Calculated properties

At the hybrid DFT (HSE06) level, CsUO₃Br (space group P2₁/m) (ε = +3% along [010], all other strain components zero) shows a calculated lowest direct band-gap energy E_dir of 3.517 eV. According to GW (G0W0@r²SCAN), the lead zinc telluride PbZnTe₂ (space group R3m) (under biaxial strain of -2% in the (0001) plane) has a calculated lowest direct band-gap energy E_dir of 1.524 eV. Experimentally, HfO2 (monoclinic, P21/c) has a smallest direct gap of 5.61 eV (powder, 300 K, diffuse reflectance). According to M06-SX, the hafnium oxide HfO₂ (space group Pa3̄) has a calculated lowest direct band-gap energy E_dir of 6.726 eV and a median optical transition energy of 11.43 eV. At the HSE03 level, Pb₅CdSeTe₅ (space group P3m1) (-2.4% biaxial strain in (0001), no Poisson relaxation) shows a calculated lowest direct band-gap energy E_dir of 0.932 eV. According to LAK, Sn2ZnO3 (space group P21/m) has a calculated lowest direct band-gap energy E_dir of 0.754 eV. According to HSE12, the Nb-Ru-In compound NbRu₂In (space group Fm3̄m) (remark: doubtful) has a calculated lowest direct band-gap energy E_dir of 0.934 eV. Experimentally, SiC (F-43m) has a smallest direct gap of 6.0 eV (3C, 298 K). At the GW (G0W0@PBE) level, 3C-SiC (space group F-43m) shows a calculated lowest direct band-gap energy E_dir of 5.622 eV. According to DFT (LDA), InAl5SbAs5 (space group Pmm2) has a calculated lowest direct band-gap energy E_dir of 0.617 eV. At the vdW-DF-cx level, C6H6S6 (space group P21/c) (at 4.5 GPa) shows a calculated lowest direct band-gap energy E_dir of 2.182 eV. According to hybrid DFT (HSE06), Tl₂H₄AsPO₈ (space group C2) has a calculated lowest direct band-gap energy E_dir of 5.675 eV. According to DFT (r2SCAN), Pb₃Be₃S₂Se₄ (space group Cm) (-0.75% uniaxial deformation along [010]) has a calculated lowest direct band-gap energy E_dir of 1.745 eV. According to GW (G0W0@PBEsol), PSnF₇ (space group P1̄) has a calculated lowest direct band-gap energy E_dir of 7.844 eV. According to DFT (LDA), ordered AlP₀.₆As₀.₄ (space group C2) has a calculated lowest direct band-gap energy E_dir of 1.746 eV. At the GW (G0W0@r²SCAN) level, the cesium gold selenide CsAuSe₂ (space group P4/mbm) shows a calculated lowest direct band-gap energy E_dir of 2.619 eV. According to M06-SX, Ac₂SeTeCl₂ (space group P3̄m1) has a calculated lowest direct band-gap energy E_dir of 1.671 eV and a reciprocal of the direction-averaged inverse hole effective mass of 0.383 m0. According to GW (G0W0@PBE), CO₂ (space group Cc) has a calculated lowest direct band-gap energy E_dir of 10.62 eV. At the B1WC level, Li6WO6 (space group R-3) (on the lattice of Li6UO6) shows a calculated lowest direct band-gap energy E_dir of 4.937 eV. At the TASK level, vacancy-ordered double perovskite Rb₂SeBr₆ (external pressure of 4 GPa) shows a calculated lowest direct band-gap energy E_dir of 2.523 eV. According to GW (G0W0@PBE), cubic Na3SbSe4 (space group I-43m) (at 4.5 GPa) has a calculated lowest direct band-gap energy E_dir of 1.745 eV. At the DFT (LDA) level, NaLiScSbS₄ (space group P2/m) shows a calculated lowest direct band-gap energy E_dir of 1.402 eV. At the hybrid DFT (HSE06) level, the magnesium carbide MgC₂ (space group P4₂/mnm) (under biaxial strain of -1.5% in the (100) plane) shows a calculated lowest direct band-gap energy E_dir of 3.890 eV, a total energy per atom referenced to zero strain of 1.496 meV/atom and a mean in-plane normal stress in the tension-positive convention of -1.199 GPa. At the HSE12s level, the yttrium oxide YO₂ (space group C2/m) shows a calculated lowest direct band-gap energy E_dir of 6.333 eV and a median optical transition energy of 12.13 eV. According to r²SCAN+rVV10, GeSb₂Te₄ (space group R3m) (+2.4% uniaxial deformation along [112̄0]) has a calculated lowest direct band-gap energy E_dir of 0.284 eV. At the hybrid DFT (HSE06) level, the rubidium potassium silver antimonide Rb₂KAg₃Sb₂ (space group R3̄m) (under biaxial strain of -1% in the (101̄0) plane) shows a calculated lowest direct band-gap energy E_dir of 1.856 eV.